First-principles data

SG4 run on MgHgS2 in C2/m finished: volume = 21 Å³/atom
r²SCAN run on CaAl2C2 in P-3m1, at 8 GPa finished: volume = 12 Å³/atom
HSE run on Cd4SSeTe2 in Amm2 finished: volume = 31 Å³/atom
HSE run on MgZnSi2As4 in Pc finished: volume = 23 Å³/atom
r²SCAN run on TiSi2C3 in P3m1 finished: volume = 11 Å³/atom
LDA run on Sn3TeSe5 in R3, -0.75% biaxial strain in the (0001) plane finished: volume = 25 Å³/atom
AM05 run on HfWCu in P4/nmm finished: volume = 16 Å³/atom
MACE-MPA-0 (machine-learned potential) run on In5PSb4 in R3m finished: volume = 34 Å³/atom
r²SCAN run on L12 NbAl3 finished: volume = 16 Å³/atom
PET-MAD-S 1.6 (machine-learned potential) run on Ge3Si7 in Imm2 finished: volume = 21 Å³/atom
HSE run on GaInNAs in Pmn21, -1% biaxial strain parallel to (001) finished: volume = 19 Å³/atom
PET-OMAD-S (machine-learned potential) run on Ta2NbRu in P4/mmm, -2.25% biaxial strain parallel to (100) finished: volume = 16 Å³/atom
r²SCAN run on Rh2In2Sn in P-3m1 finished: volume = 19 Å³/atom
GGA-PBEsol run on Zn4SSe2Te in P-4m2 finished: volume = 23 Å³/atom
SOGGA run on Cu3GeS4 in I-42m finished: volume = 17 Å³/atom; vs experimental value: Cu3GeS4 (C2/c): volume 28.57 Å³/atom (296 K, diffraction)
GGA-PBEsol run on Pb3CdTe4 in Pmmm, +2% biaxial strain in the (001) plane finished: volume = 33 Å³/atom
PET-MAD-S 1.6 (machine-learned potential) run on GaPSSe3 in P1, +0.5% biaxial strain parallel to (001) finished: volume = 26 Å³/atom
BEEF-vdW run on Y4AsS3 in I4/mmm finished: volume = 22 Å³/atom
r²SCAN+rVV10 run on MgCa2F6 in P-31m finished: volume = 13 Å³/atom
GGA-PBEsol run on wurtzite MgTe finished: volume = 33 Å³/atom; vs experimental value: volume 32.42 Å³/atom (diffraction)
rVV10 run on AcHgO6I in P312, +3% biaxial strain in the (10-10) plane finished: volume = 17 Å³/atom
LDA run on Rb2PdSSe in Imm2 finished: volume = 26 Å³/atom
BEEF-vdW run on Ta2V2Si4Sb3P in I4mm finished: volume = 17 Å³/atom
GGA-PBEsol run on VNb2C2 in Immm finished: volume = 12 Å³/atom